DFT results

MgO, 1.5 GPa by B3LYP => calculated band gap 7.04 eV [experiment: MgO (Fm-3m) at ambient pressure: band gap 7.8 eV (direct)]
AlSb, +2.25% uniaxial deformation along [111], cell otherwise fixed by HSE06@PBE => calculated band gap 1.67 eV [experiment: unstrained AlSb (F-43m): band gap 1.6 eV]
trigonal GaBP2 (P3m1) by GW (G₀W₀@PBE) => calculated band gap 1.07 eV
tetragonal In2PN (P-4m2) by SCAN => calculated band gap 0.00 eV
trigonal SrMg2N2 (P-3m1), -0.8% isotropic strain within the (0001) plane by LDA => calculated band gap 1.91 eV
rock-salt CaS (Fm-3m), +1% uniaxial strain along [001] by PBE0@PBE => calculated band gap 4.20 eV [experiment: unstrained CaS (NaCl structure, Fm-3m): band gap 4.43 eV (2 K, indirect, X-Gamma)]
α-LiAlO2 (R-3m), +2.25% [0001]/[1-100] shear strain by PBEsol => calculated band gap 6.33 eV
rhombohedral ordered In0.5Al0.5N (R3m), +1.6% isotropic strain within the (0001) plane by PBE => calculated band gap 0.87 eV [experiment: In0.5Al0.5N (alloy, wurtzite, P63mc): optical gap 2.56 eV (film, sputtered on sapphire, degenerate n-type 10^20-10^21 cm-3, Burstein-Moss shifted)]
tetragonal CdZn2O3 (I-4m2) by PBE+D4 => calculated band gap 0.16 eV
rhombohedral AlTiC2 (R-3m) by PBEsol => calculated band gap 0.00 eV
orthorhombic CuS2 (Pnnm) by PBEsol => calculated band gap 0.00 eV [experiment: CuS2 (pyrite, Pa-3): band gap 0 eV (a metal, no gap)]
trigonal ordered Mg0.5Zn0.5Se (P3m1) by GW (G₀W₀@PBE) => calculated band gap 2.90 eV
In2AlAs3 (P3m1) by PBE0 => calculated band gap 1.54 eV
rock-salt CaTe (Fm-3m), +1% biaxial strain in the (001) plane by HSE06@PBE => calculated band gap 2.37 eV [experiment: unstrained CaTe (Fm-3m): optical gap 4.1 eV]
3C-SiC (F-43m), +0.5% biaxial strain in the (001) plane by PBEsol => calculated band gap 1.16 eV [experiment: unstrained SiC (beta, F-43m): band gap 2.4 eV]
B1 NaI by PBEsol+D3 => calculated band gap 3.95 eV [experiment: band gap 5.9 eV (at an uncertain temperature)]
orthorhombic Ca2PdO3 (Immm), in the unit cell of Sr2PdO3 by LDA => calculated band gap 0.00 eV
rhombohedral ordered Sc0.5In0.5N (R3m), 2.5 GPa by LDA => calculated band gap 1.34 eV
Ta3Au (Pm-3n), on the lattice of Zr3Au by r2SCAN+SOC => calculated band gap 0.00 eV [experiment: unstrained Ta3Au (A15, Pm-3n): band gap 0 eV (a metal, no gap)]
ceria (CeO2) (Fm-3m) by HSE06 => calculated band gap 3.60 eV [experiment: band gap 3.23 eV (fluorite, diffuse reflectance)]
rhombohedral K4BeP2 (R-3m) by HSE06@PBE => calculated band gap 1.90 eV
rhombohedral AlBNAs (R3m), -3% isotropic strain within the (0001) plane by mBJ => calculated band gap 0.46 eV
rocksalt YAs, -3% isotropic strain within the (001) plane by PBEsol => calculated band gap 0.00 eV
lucabindiite (KAs4O6Cl) by HSE06@PBE => calculated band gap 4.67 eV
B1 RbCl, 2 GPa by HSE06@PBE => calculated band gap 6.66 eV [experiment: RbCl (rocksalt, Fm-3m) at ambient pressure: band gap 8.2 eV (80 K, direct, Γ15(3/2)-Γ1 interband threshold, optical absorption)]
cubic Al3Cu (Pm-3m) by PBE => calculated band gap 0.00 eV
rock-salt ScN (Fm-3m), +2.25% biaxial strain in the (001) plane, other dimensions held by WC => calculated band gap 0.00 eV [experiment: unstrained ScN (rock salt, Fm-3m): band gap 1.2 eV (ARPES)]
rock-salt NaF (Fm-3m) by mBJ => calculated band gap 11.12 eV [experiment: band gap 11.5 eV (approximate)]
cubic BeTe (F-43m), uniaxial strain ε = +1% along [111] by HSE06 => calculated band gap 2.60 eV [experiment: unstrained BeTe (F-43m): band gap 2.8 eV]
kotulskite (PdTe), -0.75% isotropic strain within the (0001) plane by r²SCAN => calculated band gap 0.00 eV [experiment: unstrained PdTe (NiAs type, P63/mmc): band gap 0 eV (a metal, no gap)]
zincblende AlP (F-43m) by HSE06 => calculated band gap 2.29 eV [experiment: band gap 2.45 eV (300 K)]
zinc-blende CdSe (F-43m), +0.8% biaxial strain in the (111) plane by PBE0@PBE => calculated band gap 2.01 eV [experiment: unstrained CdSe (sphalerite, F-43m): band gap 1.7 eV (300 K, direct)]